DFT-LDA run on K2AgSbBr6 [Fm-3m], at 4 GPa finished: volume = 29.3 Å^3/atom
WC run on LuHf [P-6m2, hexagonal] finished: volume = 24.0 Å^3/atom
DFT (PBEsol) run on VTaS5 [I4mm, tetragonal] finished: volume = 30.9 Å^3/atom
DFT (PBEsol) run on Zr2Au2K2PN3 [Fmm2, orthorhombic] finished: volume = 23.8 Å^3/atom
Vashishta (force field) run on 4H-SiC [P63mc], +0.5% uniaxial strain along [0001] finished: volume = 10.3 Å^3/atom [experiment: unstrained SiC (R3m): volume = 10.36 Å³/atom (diffraction)]
DFT-LDA run on shandite-type Ni3Sn2S2 [R-3m] finished: volume = 15.3 Å^3/atom [experiment: volume = 16.25 Å³/atom (diffraction)]
CHGNet 0.3.0 (machine-learned potential) run on lanthanum zinc titanate [R-3, rhombohedral], -2% biaxial strain in the (0001) plane finished: volume = 12.4 Å^3/atom [experiment: unstrained La2ZnTiO6 (P21/c): volume = 12.33 Å³/atom (diffraction)]
DFT (r2SCAN) run on Ta2Nb2CN3 [I4/mmm], at 2.5 GPa finished: volume = 10.8 Å^3/atom
PET-MAD-S 1.6 (machine-learned potential) run on CuSe [Cmcm], +0.75% uniaxial strain along [001] finished: volume = 19.9 Å^3/atom [experiment: unstrained CuSe (P63/mmc): volume = 19.31 Å³/atom (diffraction)]
PBE+D4 run on gray arsenic, +1.2% uniaxial strain along [1-100] finished: volume = 21.0 Å^3/atom [experiment: unstrained As (R-3m): volume = 21.33 Å³/atom (78 K, diffraction)]
PET-OMAD-S+D3(BJ) (machine-learned potential) run on Hg7S4Se3 [R3m, rhombohedral] finished: volume = 25.9 Å^3/atom
DFT (r2SCAN) run on NaCuSe [P4/nmm] finished: volume = 18.8 Å^3/atom [experiment: volume = 19.11 Å³/atom (diffraction)]
DFT (PBE) run on VW [Cmmm], +2% biaxial strain in the (001) plane finished: volume = 15.0 Å^3/atom
DFT (PBE) run on MgNaHBr2 [Pmmm, orthorhombic], at 0.5 GPa finished: volume = 21.7 Å^3/atom
PET-OMAD-S (machine-learned potential) run on SnAg2MgSe4 [C2/m, monoclinic] finished: volume = 21.2 Å^3/atom
PBE+D3(BJ) run on t-elemental selenium, at 6 GPa finished: volume = 21.1 Å^3/atom [experiment: Se (P3121) at ambient pressure: volume = 26.10 Å³/atom (diffraction)]
PBE+U run on Ni7Eu2LuC2 [P6_3/mmc, hexagonal] finished: volume = 13.6 Å^3/atom
PET-OMat-S (machine-learned potential) run on Co3MgO4 [P2/m, monoclinic] (remark: doubtful) finished: volume = 9.8 Å^3/atom
DFT-LDA run on β-manganese monoboride finished: volume = 7.9 Å^3/atom [experiment: volume = 8.59 Å³/atom (300 K, diffraction)]
DFT (r2SCAN) run on Zr3C2 [P6_3/mmc, hexagonal] finished: volume = 15.9 Å^3/atom
DFT (PBE) run on Cr2Sc5C7 [Cmmm, orthorhombic] finished: volume = 11.8 Å^3/atom
DFT (PBE) run on Sr2ZrTiO6 [P4/mmm] finished: volume = 13.5 Å^3/atom
PET-OMAD-S (machine-learned potential) run on MoReO6 [P4/mmm, tetragonal], at 2.5 GPa finished: volume = 13.3 Å^3/atom
AM05 run on ReCsS4 [I4_1/amd, tetragonal] finished: volume = 35.7 Å^3/atom